formula; space group; system; functional; remark; result; measured
Mg3BN3; P4/mmm, no. 123; -; r2SCAN meta-GGA; -; volume 10.6 Å³/atom; Mg3BN3 (P63/mmc): volume = 12.46 Å³/atom (diffraction)
Co2Pt3Ni4; C2/m; (100) surface, 10.4 Å film; HISS; doubtful: it includes the strain energy of another functional's geometry; surface energy 1.71 J/m2; -
WV6Ge; Pm-3, no. 200; neutral vanadium antisite on the Ge site, 32-atom cell, from the pure elements; r2SCAN meta-GGA; -; defect formation energy 1.55 eV; -
Al2In3N3P2; Cm, no. 8; Pb(In) center (site 2 of 3), 1 in 9; DFT (PBEsol); -; substitution energy 1.76 eV; -
Pb2Sn8Se5Te5; P1; neutral Te vacancy (site 3 of 5), 40-atom cell, from the pure elements; r2SCAN meta-GGA; -; defect formation energy 1.85 eV; -
(001) InP surface; P42/mnm, no. 136; 10.4 Å film; r2SCAN+D3(BJ); -; surface energy 0.83 J/m2; InP (F-43m): surface energy = 0.86 J/m² (single crystal, (110) face, indentation bend fracture)
(010) Mo3Nb2Si10 surface; Fmmm, no. 69; 8.0 Å film; TM; -; calculated band gap 0.00 eV; -
SrAg2AlSe4; I222; (001) surface, 7.8 Å film; r2SCAN meta-GGA; -; "mean distance to the nearest neighbour 2.544 Å; distance between the film's outermost nuclei 6.570 Å; shortest distance between two atoms 2.383 Å"; -
Bi2ZnRb2Cs2; R-3m, no. 166; -; DFT (PBEsol); doubtful; hole mass (harmonic mean over directions) 1.104 m_e; -
1T-TiSe2; P-3m1; Sn substituting for Se, 1 in 18; rev-vdW-DF2; -; substitution energy 1.78 eV; -
Sn4AsSeS2; P2/m; -; r2SCAN meta-GGA; -; "lattice constant a 7.117 Å; lattice constant b 4.133 Å; lattice constant c 7.168 Å"; -
K2Ag2TiSe4; C222; Sr substituting for K, 1 in 8; r2SCAN meta-GGA; -; "net spin moment of the cell 1 μB; largest spin moment on one atom 0.368 μB"; -
Ga8Te3Se4S; P1; P substituting for Se (site 3 of 4), 1 in 8; DFT-LDA; doubtful; "net spin moment of the cell 0.000 μB; largest spin moment on one atom 0.000 μB"; -
(100) RhW surface; Pmma, no. 51; 11.0 Å film; r2SCAN meta-GGA; -; density of states within about 0.2 eV of the Fermi level 0.766 states/eV per atom; -
tetragonal HfSrO3; I4/mcm, no. 140; -; RS-DDH; -; calculated band gap 6.19 eV; HfSrO3 (cubic perovskite, Pm-3m): band gap = 6.1 eV
(110) Ru4NbHf5 surface; P4/mmm, no. 123; 9.1 Å film; HSE06 hybrid DFT; -; work function 4.30 eV; -
InAl3NPAs2; Pmm2, no. 25; -; GAM; -; energy of mixing from In4NPAs2 and Al4NPAs2 in the Pmm2 structure -13.46 meV/atom; -
(110) ordered TaW0.5Mo0.5 surface; P4mm, no. 99; 9.0 Å film; DFT-LDA; -; calculated band gap 0.00 eV; -
ZrPd7As2; Fmmm; Pt substituting for Pd (12-fold site), 1 in 21; PBEsol+DMFT; -; "largest lasting moment of a d shell in the paramagnet 0.036 μB; largest instantaneous moment of a d shell 0.761 μB"; -
Pd13Mo3; Amm2, no. 38; Cu(Pd) center (site 1 of 7), 1 in 26; MACE-MPA-0 (machine-learned potential); -; substitution energy 0.28 eV; -
(100) CuNiZr4 surface; I422, no. 97; 13.1 Å film; MGGAC; -; work function 3.17 eV; -
Zr8C4N3O; R-3m, no. 166; V(Zr)[0] center (next to 3 C and 3 N), 32-atom cell; LAK; -; density of states within about 0.4 eV of the Fermi level 0.221 states/eV per atom; -
Sn2Mg5; Ibam, no. 72; -; r2SCAN meta-GGA; -; volume 23.1 Å³/atom; -
Nb2LaO6; C2/m, no. 12; -; DFT (PBEsol); -; density of states within about 0.2 eV of the Fermi level 0.087 states/eV per atom; -
(110) zircon-type VScO4 surface; -; 4.8 Å film; BLYP; -; ionization energy 7.39 eV; -
Co3IrRu; Imm2, no. 44; -; BEEF-vdW; -; "density of states within about 0.2 eV of the Fermi level 1.358 states/eV per atom; spin polarisation near the Fermi level 0.53 %; largest spin moment on one atom 0.997 μB"; -
SrZnOTe; Cmc21; -; DFT (PBEsol); without LO-TO splitting; top optical phonon 488 cm-1; -
Ir2Mo; Pnma, no. 62; -; GAM; -; density of states within about 0.4 eV of the Fermi level 0.573 states/eV per atom; -
TaAlSi; P3212; (0001) surface, 11.2 Å film; MS-B86bl; -; calculated band gap 0.00 eV; -
Co6Ir2CuRu6; Cm, no. 8; -; DFT (PBEsol); not the ground state; "mean distance from Ir to its 12 nearest neighbours 2.613 Å; mean distance from Cu to its 12 nearest neighbours 2.618 Å"; -
cubic Hf3N4; I-43d; Mn substituting for Hf, 16.7% Mn; DSH; -; "calculated widest gap near the Fermi level 0.576 eV; calculated gap between filled and empty levels 0.576 eV; net spin moment of the cell 3 μB; largest spin moment on one atom 3.654 μB"; "undoped Hf3N4 (cubic Th3P4 type, I-43d): band gap = 1.8 eV (nearly direct; spectroscopy combined with theory, soft X-ray spectroscopy)"
ThCr2Si2-type Co2SrSi2; I4/mmm, no. 139; V(Si)[0] center, 25-atom cell, from the pure elements; DFT (PBEsol); -; defect formation energy 3.44 eV; -